[PBEsol] Sn₂Co [I4/mcm, #140]: atomic volume = 17.7 A^3/atom [experimental value: volume = 18.42 Å³/atom (diffraction)]
[r2SCAN] MoTi₃C₃N [R3m, #160]: atomic volume = 10.0 A^3/atom
[r2SCAN] NaKRbSb [P6₃mc, #186]: atomic volume = 39.6 A^3/atom
[r2SCAN+rVV10] GeAs₂Te₄ [R3̄m, #166], R3̄m configuration, 20% heteroatomic pairs: atomic volume = 28.0 A^3/atom
[TM] Si [Ia3̄, #206], under uniaxial strain of +1.5% in the [110] direction: atomic volume = 17.9 A^3/atom [experimental value: unstrained Si (Ia-3): volume = 18.26 Å³/atom (diffraction)]
[r2SCAN] Mo2WCo5Ni4 [Pmm2], at 6 GPa: atomic volume = 11.2 A^3/atom
[r2SCAN+D3(BJ)] Ti₂I₃Br₃ [Amm2, #38]: atomic volume = 32.2 A^3/atom
[rVV10] V₂PdS₂Se₄ [C2/m, #12]: atomic volume = 20.0 A^3/atom
[r2SCAN] RuMo₅Ge₂ [P4̄m2, #115]: atomic volume = 14.8 A^3/atom
[HSE06] PbRhZrLi [F4̄3m, #216]: atomic volume = 17.1 A^3/atom
[r2SCAN] InNi₆Mn [P4/mmm, #123]: atomic volume = 11.9 A^3/atom
[PBEsol] W₄Mo₅ [P3̄m1, #164]: atomic volume = 15.5 A^3/atom